Calculated properties

## Sc2YAlO6 in R3
PBE0 results
calculated minimum vertical band gap: 7.025 eV

## GeSi$_2$ in P-3m1
GW (G0W0@PBE) results
calculated minimum vertical band gap: 1.652 eV

## ordered Mg$_{0.2}$Cd$_{0.8}$Se$_{0.4}$Te$_{0.6}$ in I-4m2
HSEsol results
calculated minimum vertical band gap: 1.536 eV

## ordered Sc$_{0.8}$Al$_{0.2}$N in C2/m
PBEsol0 results
calculated minimum vertical band gap: 3.090 eV

## α-GeTe in R3m, -1.6% biaxial strain in the (11-20) plane
GGA-PBEsol results
calculated minimum vertical band gap: 0.397 eV

## Al$_3$In$_2$BN$_6$ in P3m1
PBE0 results
calculated minimum vertical band gap: 1.802 eV

## thallium metaphosphate in P-42$_1$c, [001] axis strained uniaxially by +1%
GGA-PBEsol results
calculated minimum vertical band gap: 3.400 eV

## hexagonal boron nitride, [1-100] axis strained uniaxially by -3%
HSE06@PBE results
calculated minimum vertical band gap: 4.893 eV
measured: BN (hexagonal (layered), P63/mmc): smallest direct gap = 6.42 eV (film, 300 K, photocurrent excitation spectroscopy)

## lithium hydroxide in R3m, [0001] axis strained uniaxially by -3%
GW (G0W0@PBE) results
calculated minimum vertical band gap: 7.785 eV

## MgZnNBr in R3m, at 0.5 GPa
RPBE+D3 results
calculated minimum vertical band gap: 1.098 eV

## SnHfSe$_4$ in P-3m1
HSE06 hybrid DFT results
calculated minimum vertical band gap: 1.644 eV

## BeGeP$_2$ in I-42d
GW (G0W0@PBE) results
calculated minimum vertical band gap: 1.814 eV